DFT results

compound  symmetry  case  experimental value  method  volume [Å³ per atom]
V3BiSb  R-3m, no. 166  +0.5% (0001) biaxial strain  -  DFT (PBEsol)  17.8
Ba2SrTi3O9  P4/mmm, no. 123  -3% [100] uniaxial strain  -  DFT (PBEsol)  12.1
SnWTe4  P3m1, no. 156  -  -  rev-vdW-DF2  28.5
TiSn3S4Te4  R3m, no. 160  -  -  PET-OMat-S (machine-learned potential)  28.9
Ni2CuSn  Fm-3m, no. 225  -  volume = 13.05 Å³/atom (diffraction)  optB88-vdW  13.6
GaVSe4  Cmmm  -  -  DFT (PBEsol)  21.5
TiMo2Ni9  R3m  +0.5% uniaxial strain along [0001]  -  PET-OMat-S (machine-learned potential)  11.8
FeCuPdNi  Pmm2  -  -  DFT (PBE)  12.7
Hf2ZrTiO8  P2  -1% biaxial strain in the (001) plane  -  PET-MAD-S 1.6 (machine-learned potential)  13.4
ZrTiGe2  P4/mmm, no. 123  -  -  PET-OMAD-S (machine-learned potential)  18.4
NiVF5  C2/c  -  -  PBE+U  13.1
Hf2ZrBC2  P3m1, no. 156  +1% [0001] uniaxial strain  -  PET-OMAD-S (machine-learned potential)  13.0
hcp Ni  P63/mmc  -  Ni (Fm-3m): volume = 10.94 Å³/atom (293 K, diffraction)  WC  10.5
Pt2Si  P6_3/mmc, no. 194  12 GPa  Pt2Si (I4/mmm) at ambient pressure: volume = 15.49 Å³/atom (diffraction)  LAK  14.5
Ta3SbO10  P4mm  -  -  DFT (PBEsol)  18.7
Ru5Rh  C2/m, no. 12  +0.8% (001) biaxial strain  -  DFT (r2SCAN)  13.8
ZrTa3Si4  Pmm2, no. 25  -  -  DFT (PBE)  16.6
RuCo3Si4  R3, no. 146  +1.5% (0001) biaxial strain  -  DFT (PBE)  11.8
collapsed tetragonal CaFe2As2  -  -  -  DFT (PBEsol)  15.7
Zn7SSe6  Imm2, no. 44  -  -  PBE+D3(BJ)  22.7
EuGeSi3O9  P-6c2, no. 188  -  -  PBE+U  12.9
SnGeCO  R3m, no. 160  -  -  DFT (PBE)  15.4
Li2NbSbO6  R3, no. 146  -  -  DFT (LDA)  10.8
YLuO3  P3m1  -3% biaxial strain in the (0001) plane  -  LAK  13.1